How well do first-principles methods describe BaTi4O9 (Pmmn)?

Highest zone-center phonon (calculated without LO-TO splitting). Experiment gives 847 cm⁻¹ (polycrystal, 295 K, Raman). Calculations give 900 cm⁻¹ with r2SCANh and 882 cm⁻¹ with DFT (r2SCAN).

Thermal expansion at 300 K. In the lab it is 9.4 10⁻⁶/K (ceramic, 298 K), 9.5 10⁻⁶/K (commercial dielectric resonator ceramic) and 8.7 10⁻⁶/K (300 to 1000 K). Calculations give 8 10⁻⁶/K with r2SCAN, quasi-harmonic to first order and 8.1 10⁻⁶/K with DFT (r2SCAN).

Band gap. Experiment gives 3.7 eV. Calculations give 3.24 eV with r2SCAN+rVV10, 5.25 eV with PBE0, 2.84 eV with revPBE+D3, 5.61 eV with DD-RSH-CAM with spin-orbit coupling, 4.15 eV with r2SCANh, 2.88 eV with DFT (LDA), 2.80 eV with DFT-PBE, 3.23 eV with DFT (r2SCAN), 2.82 eV with DFT-PBEsol, 4.51 eV with HSEsol, 4.69 eV with G0W0@r2SCAN, 4.58 eV with GW (G0W0@PBE), 4.67 eV with GW (G0W0@r2SCAN) and 4.44 eV with hybrid DFT (HSE06).